Computed values

Sn2SbS2Br3 (space group Cmc2_1) (on the lattice of Sn2SbS2I3) was studied in HSE06@PBE, where its calculated smallest direct gap equals 1.483 eV.
MgGaAlSe4 (space group I-4) (at 4 GPa) was studied in GW (G₀W₀@PBE), where its calculated smallest direct gap equals 3.675 eV.
In the lab, unstrained SiC (3C, F-43m) shows a smallest direct gap of 6.0 eV (298 K). wurtzite SiC (+1.5% shear strain between [1-100] and [0001]) was studied in SCAN, where its calculated smallest direct gap equals 4.472 eV.
Within DFT (PBEsol), Ba3ZrTi2O9 (space group P4/mmm) is found to have a calculated smallest direct gap of 1.921 eV.
Within GW (G₀W₀@PBE), BaPbTiO4 (space group I4mm) is found to have a calculated smallest direct gap of 3.581 eV.
When MgZnO2 (alloy, P63mc) is measured, the band gap is 4.5 eV (film). Within GW (G₀W₀@PBE), MgZnO2 (space group P-4m2) (+3% shear strain between [100] and [001]) is found to have a calculated smallest direct gap of 3.553 eV.
Al5P4Sb (space group Imm2) was studied in HSE06@PBE, where its calculated smallest direct gap equals 1.235 eV.
Within DFT (LDA), AlNO4 (space group I-4) is found to have a calculated smallest direct gap of 6.656 eV.